{"formula": "Cu3AsS4", "sg": "I-42m", "lab value": "band gap 1.2 eV", "xc": "HISS", "remark": "doubtful", "theoretical direct gap Eg,dir [eV]": 1.322}
{"formula": "RbHO", "sg": "Cmc2_1, orthorhombic", "xc": "DFT-PBEsol", "atomic volume [Å³/atom]": 15.1}
{"formula": "LaY2HfO", "sg": "P4/mmm", "xc": "DFT (LDA)", "atomic volume [Å³/atom]": 21.9}
{"formula": "Ir4GeSi", "sg": "P4/mmm", "case": "on the lattice of Ni4GeSi", "xc": "rev-vdW-DF2", "mean density of states in a window of roughly ±0.2 eV centred on EF [states/eV per atom]": 0.608}
{"formula": "Ti4NiAg", "sg": "P4/mmm", "xc": "vdW-DF3-opt2", "mean density of states in a window of roughly ±0.2 eV centred on EF [states/eV per atom]": 0.700}
{"formula": "CuPt3", "sg": "P6_3/mmc, hexagonal", "xc": "DFT (LDA)", "atomic volume [Å³/atom]": 14.0}
{"formula": "CsKPdI3Cl", "sg": "Pm", "xc": "SevenNet-l3i5 (machine-learned potential)", "formation energy [eV atom⁻¹]": -1.18}
{"formula": "Nb3MoS8", "sg": "R3m", "case": "+1.5% biaxial strain in the (0001) plane", "xc": "SOGGA11", "mean density of states in a window of roughly ±0.4 eV centred on EF [states/eV per atom]": 0.674}